Formula, Symmetry, Case, experiment, Theory, Remark, Result
cubic gallium nitride, -, -, GaN (P63mc): volume 11.52 Å³/atom (diffraction), LAK, -, average volume per atom 11.8 A^3/atom
ZrHfO4, P21/c, -2.25% uniaxial strain along [001], -, r2SCAN, -, "strain energy 3.604 meV atom⁻¹; uniaxial stress (+ tensile, − compressive) -3.966 GPa"
cubic NiAuCuAl, "F-43m, #216", -, -, WC, doubtful: it includes the strain energy of another functional's geometry, ΔE_f -0.23 eV/atom
cubic CaNbO3, "Pm-3m, #221", on the lattice of CaTiO3, -, r2SCAN, -, D(E) averaged from about 0.2 eV below to about 0.2 eV above E_F 0.201 states/eV per atom